Simulation summary

When BaCo2Si (space group Pmmn) is calculated with BLYP, the total magnetic moment per atom is 0.56 μB/atom.
When ordered MgSn0.5Si0.5N2 (space group I-42m) is calculated with HSE06, the cell length a is 4.498 Å, the cell parameter along the c axis is 9.479 Å, the crystal density is 4.354 g/cm^3 and the average nearest-neighbor distance is 1.877 Å.
We ran EAM (force field) on CoPd7 (space group Fm-3m) (remark: without LO-TO splitting) and found that its highest optical phonon frequency at Γ is 230 cm⁻¹.
We ran r2SCAN50 on Ca3GeO (space group Imma) (+1.5% uniaxial strain along [010]) and found that its calculated bandgap is 2.35 eV. In the lab, unstrained Ca3GeO (Imma) shows a band gap of 0.8 eV (powder, diffuse reflectance).